BaPt (P63/mmc): calculated and measured properties

Lattice constant c
- calculated, GGA-PBEsol: 5.397 Å
- calculated, r2SCAN meta-GGA: 5.462 Å
- measured: 5.42 Å (293 K, diffraction)

Volume
- calculated, GGA-PBE: 31.04 Å³/atom
- calculated, r2SCAN meta-GGA: 30.49 Å³/atom
- calculated, HSE06 hybrid DFT: 30.52 Å³/atom
- calculated, PET-OMat-S (machine-learned potential): 31.59 Å³/atom
- calculated, SG4: 29.19 Å³/atom
- calculated, CHGNet 0.3.0 (machine-learned potential): 31.57 Å³/atom
- calculated, HSE03: 30.59 Å³/atom
- calculated, HISS: 30.53 Å³/atom
- calculated, GGA-PBEsol: 29.23 Å³/atom
- calculated, WC: 29.41 Å³/atom
- calculated, MACE-MPA-0 (machine-learned potential): 31.9 Å³/atom
- calculated, SCAN: 30.28 Å³/atom
- calculated, DFT-LDA: 28.44 Å³/atom
- calculated, r2SCAN+rVV10: 29.87 Å³/atom
- measured: 30.01 Å³/atom (293 K, diffraction)

Lattice constant a
- calculated, r2SCAN meta-GGA: 5.073 Å
- calculated, GGA-PBEsol: 5.003 Å
- measured: 5.057 Å (293 K, diffraction)